Computed values

crystal, symmetry, case, theory, remark, result, measured
LiCu2Si, "Fm-3m, cubic", -, RPBE, -, unit-cell parameter a 5.8246 Å, a = 5.776 Å (diffraction)
6R-CaSi2, R-3m, -, RPBE, -, unit-cell parameter a 3.9052 Å; lattice parameter c 30.7947 Å, "a = 3.855, c = 30.6 Å (C12)"
"AlN with dual cation substitution by Mg (16.7%) and Ta (8.33%) in the layered-hexagonal (h-BN-type) phase, layers held planar", -, "εxx = εyy = +1% referred to the wurtzite phase's (0001) plane, one SQS realization, Al36Mg8Ta4N48", GGA-PBEsol, not checked against measurements, a lattice parameter 3.221 Å; lattice constant c 4.380 Å, -
wz-Al0.67Sc0.33N with a cation-site La concentration of 2.08%, -, "zero stress, one Al31Sc16LaN48 special quasirandom structure (SQS)", GGA-PBEsol, not checked against measurements, a lattice parameter 3.285 Å; lattice constant c 4.994 Å, -
"Pca2₁ HfO2 with 12.5% Y on cation sites, compensated by vacancies on 3.12% of O sites", -, "(111) film, equibiaxial strain +2%, one SQS realization, cell contents Hf28Y4O62", LDA, not checked against measurements; the polar phase is strongly distorted, a lattice parameter 5.211 Å; lattice constant b 5.060 Å; lattice constant c 5.087 Å, -
"AlN in the flat-layer P6_3/mmc-type hexagonal structure (planarity imposed), 33.3% of cation sites occupied by Lu", -, "zero stress, one Al32Lu16N48 special quasirandom structure (SQS)", r²SCAN+rVV10, not checked against measurements, a lattice parameter 3.481 Å; lattice constant c 4.444 Å, -
B3-type GaN with Er at 33.3% cation-site occupancy, -, "zero stress, one Ga32Er16N48 special quasirandom structure (SQS)", r²SCAN+rVV10, not checked against measurements, a lattice parameter 4.720 Å, -
zinc blende ZnO with Mg on 41.7% of the cation sites, -, "stress-free, one quasi-random Zn28Mg20O48 cell", LDA, not checked against measurements, a lattice parameter 4.499 Å, -
polar orthorhombic (Pca21) Hf0.5Zr0.5O2 with Y on 6.25% of the cation sites and compensating vacancies on 1.56% of the O sites, -, "(001) film at +2% biaxial strain, one quasi-random Hf15Zr15Y2O63 cell", r²SCAN, not checked against measurements, a lattice parameter 5.384 Å; lattice constant b 5.168 Å; lattice constant c 5.050 Å, -
In, "I4/mmm, tetragonal", -, r²SCAN, -, unit-cell parameter a 3.2317 Å; lattice parameter c 5.0327 Å, "a = 3.25, c = 4.95 Å (tetragonal, 298 K)"
a random wurtzite Zn0.917Cd0.083O alloy, -, -, r²SCAN, -, a0 3.266 Å; lattice constant c 5.250 Å; mean d(Cd-O) 2.175 Å; mean d(O-Zn) 1.975 Å, -
"Pca2₁ ZrO2 with 6.25% Ca on cation sites, compensated by vacancies on 3.12% of O sites", -, "zero stress, one Zr30Ca2O62 special quasirandom structure (SQS)", GGA-PBEsol, not checked against measurements; the polar phase is strongly distorted, a lattice parameter 5.206 Å; lattice constant b 5.079 Å; lattice constant c 5.121 Å, -
zinc blende GaN with Zn on 8.33% of the cation sites and Hf on 8.33% of the cation sites, -, "stress-free, one quasi-random Ga40Zn4Hf4N48 cell", r²SCAN+rVV10, not checked against measurements, a lattice parameter 4.534 Å, -
BaZrO3 in its perovskite form, -, "biaxially strained (111) film, ε = 0%, space group C2/c, pseudo-cubic frame with a ≤ b ≤ c", LDA, not checked against measurements; its symmetry isn't settled, unit cell parameter a 4.140 Å; lattice parameter b 4.140 Å; lattice parameter c 4.159 Å; formula-unit volume 71.29 Å^3; average bond angle at anions shared by neighboring octahedra 171.1 °; greatest deviation of any interaxial angle from 90° 0.2 °, -
"Al–Ga co-doped polar o-phase ZrO2 (Pca2_1) with Al on 3.12% and Ga on 3.12% of cation sites, compensated by vacancies on 1.56% of O sites", -, "zero stress, one Zr30AlGaO63 special quasirandom structure (SQS)", LDA, not checked against measurements, a lattice parameter 5.194 Å; lattice constant b 5.003 Å; lattice constant c 5.024 Å, -
LaIrGe, I41md, -, r²SCAN, -, unit-cell parameter a 4.377 Å; lattice parameter c 14.228 Å, -
wurtzite Al0.67Sc0.33N with B on 16.7% of the cation sites, -, "(0001) film at +2% biaxial strain, one quasi-random Al24Sc16B8N48 cell", r²SCAN, not checked against measurements, a lattice parameter 3.285 Å; lattice constant c 4.772 Å, -
B3-type AlN with Lu at 41.7% cation-site occupancy, -, "zero stress, one Al28Lu20N48 special quasirandom structure (SQS)", LDA, not checked against measurements, a lattice parameter 4.626 Å, -
polar orthorhombic (Pca21) ZrO2 with Mo on 6.25% of the cation sites and compensating vacancies on 3.12% of the cation sites, -, "stress-free, one quasi-random Zr29Mo2O64 cell", LDA, not checked against measurements, a lattice parameter 5.214 Å; lattice constant b 4.992 Å; lattice constant c 5.014 Å, -
"GaN in the flat-layer P6_3/mmc-type hexagonal structure (planarity imposed), 8.33% of cation sites occupied by Y", -, "εxx = εyy = +3% referred to the wurtzite phase's (0001) plane, one SQS realization, Ga44Y4N48", r²SCAN+rVV10, not checked against measurements, a lattice parameter 3.329 Å; lattice constant c 4.793 Å, -
polar orthorhombic (Pca21) Hf0.5Zr0.5O2 with Mg on 3.12% of the cation sites and compensating vacancies on 1.56% of the O sites, -, "(111) film at +3% biaxial strain, one quasi-random Zr16Hf15MgO63 cell", r²SCAN, not checked against measurements, a lattice parameter 5.338 Å; lattice constant b 5.117 Å; lattice constant c 5.130 Å, -
wz-GaN with a cation-site B concentration of 16.7%, -, "(0001) film, equibiaxial strain +1%, one SQS realization, cell contents Ga40B8N48", r²SCAN, not checked against measurements, a lattice parameter 3.107 Å; lattice constant c 5.026 Å, -
"Li and Ti co-doped wurtzite AlN (2.08% and 4.17% of cation sites, respectively)", -, "zero stress, one Al45Ti2LiN48 special quasirandom structure (SQS)", r²SCAN, not checked against measurements, a lattice parameter 3.121 Å; lattice constant c 4.978 Å, -
ZrO2 (Pca2₁) doped with Ge at 6.25% of the cation sublattice, -, "(111) film, equibiaxial strain -2%, one SQS realization, cell contents Zr30Ge2O64", r²SCAN+rVV10, not checked against measurements, a lattice parameter 5.262 Å; lattice constant b 5.004 Å; lattice constant c 5.037 Å, -
rutile TiO2 with 2 Ga for Ti and 2 Sb for Ti in 8 formula units, -, "lowest arrangement found, stress-free, space group Cmmm, the ideal rutile cell's axes a ≤ b", r²SCAN+rVV10, not checked against measurements, unit cell parameter a 4.603 Å; lattice parameter b 4.603 Å; lattice parameter c 2.990 Å; formula-unit volume 31.67 Å^3; greatest deviation of any interaxial angle from 90° 0.1 °, -
"Al0.75Sc0.25N in the flat-layer P6_3/mmc-type hexagonal structure (planarity imposed), 8.33% of cation sites occupied by La", -, "εxx = εyy = -1% referred to the wurtzite phase's (0001) plane, one SQS realization, Al32Sc12La4N48", r²SCAN, not checked against measurements, a lattice parameter 3.263 Å; lattice constant c 4.855 Å, -
"Pca2₁ ZrO2 with 3.12% Be on cation sites, compensated by vacancies on 1.56% of O sites", -, "(001) film, equibiaxial strain -2%, one SQS realization, cell contents Zr31BeO63", GGA-PBEsol, not checked against measurements, a lattice parameter 5.148 Å; lattice constant b 4.967 Å; lattice constant c 5.136 Å, -
CsCl-type AgCd, -, -, r²SCAN, the lattice has imaginary phonons at 295 K in one or more functionals, unit-cell parameter a 3.345 Å, a = 3.34 Å (CsCl type (B2))
wz-AlN with a cation-site In concentration of 8.33%, -, "zero stress, one Al44In4N48 special quasirandom structure (SQS)", LDA, not checked against measurements, a lattice parameter 3.121 Å; lattice constant c 5.008 Å, -
layered hexagonal (held flat) GaN with Be on 16.7% of the cation sites and Sn on 16.7% of the cation sites, -, "stress-free, one quasi-random Ga32Be8Sn8N48 cell", GGA-PBEsol, not checked against measurements, a lattice parameter 3.276 Å; lattice constant c 4.887 Å, -
polar Pca2₁ phase of Hf0.5Zr0.5O2 with 6.25 cat.% La and 6.25 cat.% Ta, -, "zero stress, one Hf14Zr14La2Ta2O64 special quasirandom structure (SQS)", LDA, not checked against measurements, a lattice parameter 5.216 Å; lattice constant b 5.035 Å; lattice constant c 5.048 Å, -
rutile TiO2–SiO2 with (001) superlattice ordering, -, "layers alternately 7 and 1 cation planes thick, unstressed C2/m cell, parent rutile coordinate system with a ≤ b", GGA-PBEsol, not checked against measurements, unit cell parameter a 4.548 Å; lattice parameter b 4.548 Å; lattice parameter c 2.914 Å; formula-unit volume 30.14 Å^3; greatest deviation of any interaxial angle from 90° 0.3 °, -